First-principles data

Crystal  Symmetry  Case  experiment  Functional  Remark  Maximum zone-center phonon frequency (no LO-TO splitting) [cm-1]
ordered Sc0.25In0.25Al0.5N  P2/m  at p = 4 GPa  -  r²SCAN  without LO-TO splitting  695
KAlS2  P-4m2  -  -  GGA-PBEsol  without LO-TO splitting  475
Sr4BiTe2Br  I4/mmm  -  -  GGA-PBEsol  without LO-TO splitting  130
Ba2GaNbO6  I4/mmm  cell parameters taken from Sr2GaNbO6  -  HSE  without LO-TO splitting  863
Mg2ZnCdTi2O8  Imm2  -  -  PBE0  without LO-TO splitting  744
La2AgMg  Amm2  -  -  vdW-DF  doubtful: it relaxed to a cell whose proportions differ from the given one's by over 8%; without LO-TO splitting  209
scheelite-type calcium molybdate  I4_1/a  +1% biaxial strain parallel to (110)  unstrained CaMoO4 (I41/a): highest zone-centre phonon 877 cm⁻¹ (Raman spectroscopy)  r²SCAN  without LO-TO splitting  892
Cu6SiO8  F-43m  -  -  r²SCAN  without LO-TO splitting  870
NbRh2Al3  P4/mmm  +2% biaxial strain parallel to (001)  -  GGA-PBEsol  without LO-TO splitting  386
Nb2Fe3Sn2  R3m  cell parameters taken from Nb2Ru3Sn2  -  r²SCAN  without LO-TO splitting  247
WNi4  I4/mmm  -  -  MACE-MPA-0 (machine-learned potential)  without LO-TO splitting  247
MnFeO3  R3  -  -  GGA-PBEsol  without LO-TO splitting  562
KGaSe2  I-42d  -  -  r²SCAN  without LO-TO splitting  253
ScBiSbInO6  R3  at p = 2 GPa  -  GGA-PBEsol  without LO-TO splitting  651
SnPb2CGe2  I-4m2  -  -  MACE-MPA-0 (machine-learned potential)  without LO-TO splitting  348
Ta2V3Fe  R-3m  -  -  PET-OMat-S (machine-learned potential)  without LO-TO splitting  390
RbTlPdF3Br  Pm  (001) plane strained biaxially by +2%, remaining dimensions unchanged  -  GGA-PBEsol  without LO-TO splitting  500
Ba5Ga  P4/mmm  -  -  GGA-PBEsol  without LO-TO splitting  99
CdAl2  Fm-3m  -  -  DFT-LDA  without LO-TO splitting  216
NaSrCaInBr6  R3  cell parameters taken from NaCaCdInBr6  -  GGA-PBEsol  without LO-TO splitting  211
CdZn5S4Se2  P3m1  shear strain of +2.25% between the [0001] and [11-20] directions  -  r²SCAN  without LO-TO splitting  340
SrPbF6  P312  -  -  GGA-PBEsol  without LO-TO splitting  520
Tl4As3Bi  Amm2  -  -  GGA-PBEsol  without LO-TO splitting  175
iron monoaluminide  Imma  -  -  HSE  doubtful: it relaxed to a cell whose proportions differ from the given one's by over 8%; without LO-TO splitting  367